Simulation summary

Within DFT-HSE06, orthorhombic TiLi4O4 (Cmcm) is found to have a theoretical band gap of 6.46 eV.

rhombohedral TaHSe (R-3m) was studied in rev-vdW-DF2, where its theoretical band gap equals 0.00 eV.

Within PBE0, rhombohedral VSc15Mg8O32 (R-3m) is found to have a theoretical band gap of 3.96 eV.

Within DFT-r2SCAN, trigonal ZnMgO2 (P3m1) is found to have a theoretical band gap of 2.31 eV. Experiment gives ZnMgO2 (alloy, P63mc) a band gap of 4.5 eV (film).

Within DD-r2SCANH with spin-orbit coupling, β-Mo2HfO8 (C2/c) is found to have a theoretical band gap of 5.19 eV.

orthorhombic AlLa3O6 (Cmc2_1) was studied in DFT-HSE06, where its theoretical band gap equals 5.82 eV.

Within DFT-HSE06, orthorhombic UBaSi2O8 (Cmcm) is found to have a theoretical band gap of 4.64 eV.

tetragonal VGaO4 (I-4) was studied in DFT-HSE06, where its theoretical band gap equals 4.99 eV.

Within DFT-HSE06, Bi8NiAl7(BO3)16 (C2) is found to have a theoretical band gap of 3.38 eV.

trigonal In2Y6O (P-3m1) was studied in DFT-r2SCAN, where its theoretical band gap equals 0.00 eV.

Within DFT-r2SCAN, orthorhombic GaSm (Cmcm) (remark: 4f levels left out) is found to have a theoretical band gap of 0.00 eV.

Within DFT-HSE06, tetragonal Hg2SiS4 (I-4) is found to have a theoretical band gap of 2.24 eV.